Calculated properties

Experiment gives CrSBr (Pmmn) an optical gap of 1.33 eV (film, 3 layers, 4 K, micro-photoluminescence).
Q: What does DFT-HSE06 give for a 2D sheet of CrSBr (chromium sulfide bromide) (Pmmn, orthorhombic) (layer count 1)?
A: The calculated VBM–CBM gap is 1.9 eV.

Task: estimate the mBJ result for Zn3Ga2O6 (Cm).
Answer: calculated VBM–CBM gap 2.6 eV

Q: What does DFT (LDA) give for the (11-20) surface of Ga2AlP3 (P3m1) (7.8 Å film)?
A: The calculated VBM–CBM gap is 1.2 eV.

Task: estimate the DFT-PBE result for SrTaNb2C6 (Cm, monoclinic).
Answer: calculated VBM–CBM gap 0.0 eV

Measurements on Mo0.5W0.5Se2 (monolayer, P63/mmc) find an optical gap of 1.65 eV (monolayer, 12 K, photoluminescence).
Q: What does HSE06@PBE give for a 2D sheet of WMoSe4 (Cc, monoclinic) (layer count 1)?
A: The calculated VBM–CBM gap is 2.1 eV.

In the lab, GaSb (F-43m) shows a band gap of 0.7 eV (cubic, 300 K).
Task: estimate the DFT-HSE06 result for zinc-blende gallium antimonide (F-43m, cubic).
Answer: calculated VBM–CBM gap 0.3 eV

Task: estimate the PW91 result for the (001) surface of MgZr2O5 (Cmcm) (10.4 Å film).
Answer: calculated VBM–CBM gap 3.8 eV

Task: estimate the DFT (LDA) result for a 2D sheet of W2S3Se (Cm, monoclinic) (layer count 1).
Answer: calculated VBM–CBM gap 1.8 eV

Task: estimate the DFT-PBE result for Ta3NbAs6P2 (Cm, monoclinic).
Answer: calculated VBM–CBM gap 0.0 eV

Q: What does DFT-PBE give for the RuNiSi2 (110) surface (P4/mmm, tetragonal) (4.1-Å-thick slab)?
A: The calculated VBM–CBM gap is 0.0 eV.

Task: estimate the DFT-PBE result for Mo2Ga5 (P4/mbm).
Answer: calculated VBM–CBM gap 0.0 eV

Experiment gives BN (R3m) an optical gap of 6.15 eV (film, 1 layer, 4 K, deep-UV reflectance contrast).
Task: estimate the DFT-HSE06 result for a 2D sheet of r-boron nitride (R3m, rhombohedral) (3-layer slab).
Answer: calculated VBM–CBM gap 5.6 eV